crystal & space group & case & experiment & method & remark & V/N [Å³/atom] \\
\hline
Zn8S6TeSe & Pm & - & - & HSE06 & - & 21.4 \\
CsYSe2 & R3m & - & - & PET-OMat-S (machine-learned potential) & - & 33.1 \\
cubic Nb-Pt-Cu compound NbPtCu$_4$ & F$\bar{4}$3m, cubic & -0.8% biaxial strain in the (110) plane & - & MACE-MPA-0 (machine-learned potential) & - & 12.9 \\
rhombohedral AsSeBr & R3m, rhombohedral & - & - & LDA & - & 24.5 \\
monoclinic Ta$_3$VC$_2$Si$_2$ & Pm, monoclinic & - & - & HSE06 & - & 13.1 \\
rhombohedral W$_3$N$_2$ (tungsten nitride) & R$\bar{3}$m, rhombohedral & - & - & MACE-MPA-0 (machine-learned potential) & doubtful: it relaxed to a cell whose proportions differ from the given one's by over 8% & 11.3 \\
tetragonal Pt-Pd-Li compound PtPd$_2$Li & P4/mmm, tetragonal & - & - & r2SCAN+rVV10 & - & 14.0 \\
Pb5CdS5Se & P3m1 & - & - & LDA & - & 24.1 \\
rhombohedral In$_3$Al$_2$AsSb$_4$ & R3m, rhombohedral & - & - & r2SCAN & - & 31.4 \\
tetragonal KTlSe$_2$ (potassium thallium selenide) & I4/mcm, tetragonal & - & - & PBEsol & - & 28.4 \\
tetragonal Rb$_2$TeCl$_4$I$_2$ & I4/m, tetragonal & - & - & r2SCAN & - & 36.5 \\
orthorhombic Hg$_4$STe$_3$ & Amm2, orthorhombic & - & - & PBEsol & doubtful: two programs disagree under PBEsol & 32.1 \\
Ta2WAl3 & R-3m & - & - & r2SCAN+SOC & - & 16.0 \\
rhombohedral Sc$_2$PbSb (scandium lead antimonide) & R$\bar{3}$m, rhombohedral & - & - & OFR2 & - & 25.3 \\
trigonal GaAl$_2$As$_3$ (gallium aluminum arsenide) & P3m1, trigonal & - & - & PBEsol & - & 23.0 \\
orthorhombic Ti$_5$Si (titanium silicide) & Cmmm, orthorhombic & - & - & GAM & - & 15.8 \\
monoclinic In-Sn-Bi compound In$_2$SnBi$_2$ & C2/m, monoclinic & -1% biaxial strain in the (100) plane & - & HSE06 & - & 29.0 \\
tetragonal Ag$_2$CuPSe$_4$ & I$\bar{4}$, tetragonal & - & - & LDA & - & 22.2 \\
tetragonal Ta-Nb-Rh-Al compound TaNbRh$_4$Al$_6$ & I4/mmm, tetragonal & - & - & r2SCAN+rVV10 & - & 14.2 \\
BaZrO3 & R-3 & - & BaZrO3 (Pm-3m): volume = 14.73 Å³/atom (diffraction) & HSE06 & - & 16.3 \\
zinc-blende BAs & - & +3% uniaxial strain along [001] & unstrained BAs (F-43m): volume = 13.63 Å³/atom (diffraction) & HSE06 & - & 13.8 \\
cubic Zr-Ni-Au compound ZrNi$_4$Au & F$\bar{4}$3m, cubic & - & - & r2SCAN+rVV10 & - & 12.8 \\
Sn2Ge5Si & P3m1 & - & - & PBEsol & - & 25.3 \\
monoclinic Pb$_3$ZnSeTe$_3$ & Pm, monoclinic & - & - & LDA & - & 32.8 \\
tetragonal Pt-Ni-Au compound Pt$_3$Ni$_2$Au & P4/mmm, tetragonal & at 2.5 GPa & - & HISS & doubtful & 14.3 \\
monoclinic CaSe$_3$ (calcium selenide) & Pc, monoclinic & - & - & r2SCAN & - & 26.2 \\
tetragonal Sr-Au-Zn-In compound SrAu$_4$ZnIn & I$\bar{4}$m2, tetragonal & - & - & HISS & - & 20.3 \\
trigonal SiS$_2$ & P3$_2$21, trigonal & at 4.5 GPa & SiS2 (I-42d) at ambient pressure: volume = 21.34 Å³/atom (diffraction) & r2SCAN-L & - & 19.4 \\
Ga3AlN2P2 & Cmm2 & - & - & r2SCAN & - & 15.3 \\
cubic Ti-Cu-Ga compound TiCu$_2$Ga & Fm$\bar{3}$m, cubic & - & - & LDA & - & 12.6 \\
Ba2CaB2Se5S & P1 & - & - & HSE06 & - & 27.2 \\
wurtzite GaN & - & -2% biaxial strain in the (10-10) plane & unstrained GaN (P63mc): volume = 11.52 Å³/atom (diffraction) & r2SCAN & - & 11.1 \\